Calculated properties

Crystal, Space group, System, experiment, Theory, Remark, Result
MoSeTe, #186, "two-dimensional structure, 1L", -, PBE+D3(BJ), -, calculated bandgap energy 1.36 eV
ordered ZnS0.6Se0.4(11-20), #160, thickness t = 5.9 Å, -, PET-OMat-S (machine-learned potential), -, E_surf 0.36 J/m^2
Si2CN4(100), #41, thickness t = 8.3 Å, -, PBE0@PBE, -, calculated lowest direct band-gap energy E_dir 5.860 eV
4H-NbSe2, P-6m2, "sheet, 1 layer", -, PET-OMat-S (machine-learned potential), doubtful: it includes the strain energy of another functional's geometry, heat of formation -0.84 eV atom⁻¹
Bi4Se4I3Br, Pm, -, -, DFT-PBEsol, doubtful, hole effective mass m_h* harmonically averaged over directions 0.783 m₀
NiNbO4(001), #13, thickness t = 9.9 Å, -, r2SCAN+rVV10, -, highest spin moment of any atom 0.856 μ_B
GeSi11, #156, "Sb at the Ge position, site fraction 1/4", -, DFT-PBEsol, -, substitution energy E_sub 0.90 eV
LiZnPS4(100), #82, thickness t = 11.4 Å, -, DFT-PBEsol, -, E_surf 0.31 J/m^2
ordered Ge0.125Si0.875, #38, "neutral Si vacancy (site 1 of 5), silicon-rich, 32 atoms/cell", -, DFT-PBE, doubtful: it includes the strain energy of another functional's geometry, formation energy E_f 2.67 eV
ordered GaSe0.25S0.75, #156, "Br at the Se position, -2.4% biaxial strain in the (0001) plane, 1/4 doping", -, r2SCAN0, doubtful, total spin magnetic moment of the cell 0.500 μ_B; highest spin moment of any atom 0.037 μ_B
CsCl-type SiCo(110), #221, thickness t = 9.8 Å, -, DFT-PBEsol, doubtful: it includes the strain energy of another functional's geometry, E_surf 1.24 J/m^2
AlH3, R-3c, "(11-20) surface, 11.2 Å film", -, PBE0@PBE, -, E_vac − E_CBM 4.18 eV
Mg2SiGeAs4, I-4, -, -, DFT (LDA), -, effective mass of electrons 0.49 m₀
α-Fe, -, -, "ordered moment 2.2 μB (bcc, for Fe, 0 K, neutron diffraction)", DFT-r2SCAN, -, density of states N(E) averaged over approximately E_F ± 0.2 eV 0.706 states/eV per atom; mean Fermi speed 4.533 10⁵ m/s; spin polarization near the Fermi level -65.42 %; highest spin moment of any atom 2.768 μ_B
SnSi2(11-20), #156, 4.1 Å thick hydrogen-passivated film, -, DFT-PBEsol, -, surface formation energy with respect to the bulk and H2 molecules 0.192 J/m^2
AlBN2(11-20), #156, thickness t = 5.7 Å, -, DFT-PBE, -, mean NN distance 1.589 Å; distance between the top and bottom atomic planes of the slab 5.019 Å; shortest nearest-neighbor distance 1.440 Å
ordered Sc0.25In0.25Al0.5N, #6, "neutral Sc self-interstitial, 32 atoms per supercell, pure elements as reference", -, PET-OMat-S (machine-learned potential), -, formation energy E_f 2.46 eV
PbSi2C3, #44, "Ga at the Si position, site fraction 1/10", -, SevenNet-0 (machine-learned potential), -, substitution energy E_sub 1.85 eV
rock salt ScN(001), #225, thickness t = 17.9 Å, -, PW91, -, density of states N(E) averaged over approximately E_F ± 0.2 eV 0.018 states/eV per atom
B2 TiRu(110), -, thickness t = 8.6 Å, -, DFT-PBEsol, -, electron work function 4.67 eV
SnPtSSe3, #156, -, -, LDA+SOC, -, density of states N(E) averaged over approximately E_F ± 0.4 eV 0.241 states/eV per atom
ordered W0.75Mo0.25(010), #65, thickness t = 4.4 Å, -, DFT (LDA), -, electron work function 4.79 eV
beta-GaS, #194, "two-dimensional structure, thickness of 3 layers", bulk GaS (P63/mmc): smallest direct gap 2.92 eV (modulated reflectance at room temperature), PBE+D3(BJ), -, calculated lowest direct band-gap energy E_dir 1.959 eV
ordered SrZr0.5Ti0.5O3, #123, -, -, DFT-PBE, -, V/N 13.4 Å³ per atom
ZnCd3S2Se2, Fmm2, -, -, PBE+D3(BJ), doubtful: it includes the strain energy of another functional's geometry, excess enthalpy over a mechanical mixture of P-4m2 Cd2SSe and P-4m2 Zn2SSe 4.045 meV/atom
Ca2OsH6(111), #225, thickness t = 8.3 Å, -, DFT-PBEsol, -, E_surf 0.59 J/m^2
NiSi(100), #59, thickness t = 5.9 Å, -, DFT-PBEsol, -, E_surf 1.79 J/m^2
ZnSiN2, #160, "neutral Si vacancy, cell size N_atoms = 28", -, DFT-PBEsol, "doubtful: the moment doesn't fit the electron count, so bands are partly filled on this k-mesh", calculated maximum gap around the Fermi energy 1.858 eV; calculated E_LUMO − E_HOMO 0.000 eV
MoSi2-type OsAl2, -, "neutral O in an interstitial position, -1.6% biaxial (001) strain, 27-atom supercell, Os-rich conditions", -, DFT-PBE, -, formation energy E_f -0.91 eV
ZrVC2, #166, -, -, DFT-r2SCAN, -, cell length a 3.141 Å; cell parameter along the c axis 15.32 Å
ordered Si0.5Ge0.5, #45, -, -, Tersoff (force field), -, ΔH_mix from the Ia-3 end members Si and Ge 8.932 meV/atom
Co2Ni3Si10, #71, -, -, DFT (LDA), -, density of states N(E) averaged over approximately E_F ± 0.4 eV 0.164 states/eV per atom